DFT results

[RPBE//rev-vdW-DF2] RhF₅ (space group P2₁/c, #14) (remark: not checked against measurements; open d shells are described poorly without a U): formation enthalpy = -1.28 eV/atom
[optB88-vdW//rev-vdW-DF2] Zr3Al2 (space group P42/mnm): formation enthalpy = -0.40 eV/atom; vs measured: formation enthalpy -245 kJ/mol, or -0.5079 eV/atom (tetragonal Al2Zr3 type (tP20), 298 K, solution calorimetry in liquid Al)
[RPBE//rev-vdW-DF2] MnP-type RuP (remark: not checked against measurements; has imaginary modes): formation enthalpy (from solid Ru and black phosphorus) = -0.56 eV/atom
[rev-vdW-DF2] NbO2 (space group I41/a) (remark: not checked against measurements): formation enthalpy = -2.71 eV/atom; vs measured: NbO2 (deformed rutile, I41/a): formation enthalpy -187.8 kcal/mol (298.15 K, third-law analysis of data at 1100-1300 K, equilibrium with Nb)
[RPBE on rescaled r2SCAN geometries] PtAl₂ (space group Fm3̄m, #225): formation enthalpy = -0.89 eV/atom; vs measured: formation enthalpy -252 kJ/mol (quoted from the de Boer and Pretorius compilations)
[rev-vdW-DF2] NbBr₅ (space group Pnma, #62) (remark: not checked against measurements): formation enthalpy (from solid Nb and Br₂ gas) = -1.14 eV/atom
[PBEsol on rescaled r2SCAN geometries] NbAl3 (space group I4/mmm): formation enthalpy = -0.42 eV/atom
[RPBE//rev-vdW-DF2] CuP2 (space group P21/c) (remark: not checked against measurements): formation enthalpy (from solid Cu and black phosphorus) = -0.14 eV/atom
[optB88-vdW//rev-vdW-DF2] α-Zn₃P₂ (remark: not checked against measurements): formation enthalpy (from solid Zn and black phosphorus) = -0.22 eV/atom
[r2SCAN+rVV10//rev-vdW-DF2] PdF₂ (space group Pbca, #61) (remark: not checked against measurements; counts from a falsely ferromagnetic state of an element; open d shells are described poorly without a U): formation enthalpy = -1.44 eV/atom; vs measured: PdF2 (P42/mnm): formation enthalpy -495 kJ/mol (at 298 K, by solution calorimetry)
[RPBE//rev-vdW-DF2] Ni₂H (space group P3̄m1, #164) (remark: not checked against measurements): formation enthalpy = 0.06 eV/atom; vs measured: NiH0.5 (alloy): formation enthalpy -2.2 kJ/mol (298 K, calorimetry)
[RPBE on rescaled r2SCAN geometries] V₂N (space group P3̄1m, #162): formation enthalpy = -0.84 eV/atom; vs measured: formation enthalpy -264.5 kJ/mol, or -0.9138 eV/atom (298 K)
[RPBE//rev-vdW-DF2] TaH₂ (space group Fm3̄m, #225) (remark: not checked against measurements): formation enthalpy = 0.00 eV/atom
[rev-vdW-DF2] Pd₂Si (space group P6̄2m, #189) (remark: counts from a falsely ferromagnetic state of an element): formation enthalpy = -0.67 eV/atom; vs measured: formation enthalpy -240 kJ/mol, or -0.828 eV/atom (298 K)
[optB88-vdW//rev-vdW-DF2] beta-brass (CuZn) (remark: not checked against measurements; has imaginary modes): formation enthalpy = -0.08 eV/atom; vs measured: formation enthalpy -23 kJ/mol
[RPBE//rev-vdW-DF2] Ir4Si5 (space group P21/m): formation enthalpy = -0.65 eV/atom
[rev-vdW-DF2] TaI₄ (space group P1̄, #2) (remark: not checked against measurements): formation enthalpy (from solid Ta and I₂ gas) = -0.75 eV/atom
[r2SCAN+rVV10 on rescaled r2SCAN geometries] ScAl (space group Pm-3m): formation enthalpy = -0.49 eV/atom
[r2SCAN+rVV10//rev-vdW-DF2] Pd₂Al (space group Pnma, #62) (remark: counts from a falsely ferromagnetic state of an element): formation enthalpy = -0.82 eV/atom
[r2SCAN+rVV10//rev-vdW-DF2] ZrB₁₂ (space group Fm3̄m, #225) (remark: not checked against measurements): formation enthalpy = -0.23 eV/atom
[optB88-vdW//rev-vdW-DF2] CoN (space group F4̄3m, #216) (remark: not checked against measurements; has imaginary modes): formation enthalpy = -0.04 eV/atom
[r²SCAN] ZrC (space group Fm3̄m, #225): formation enthalpy = -1.06 eV/atom; vs measured: formation enthalpy -47 kcal/mol (single crystal, 298.15 K)
[optB88-vdW//rev-vdW-DF2] RhP₃ (space group Im3̄, #204) (remark: not checked against measurements): formation enthalpy (from solid Rh and black phosphorus) = -0.58 eV/atom
[rev-vdW-DF2] γ-CuBr (remark: not checked against measurements): formation enthalpy (from solid Cu and Br₂ gas) = -0.39 eV/atom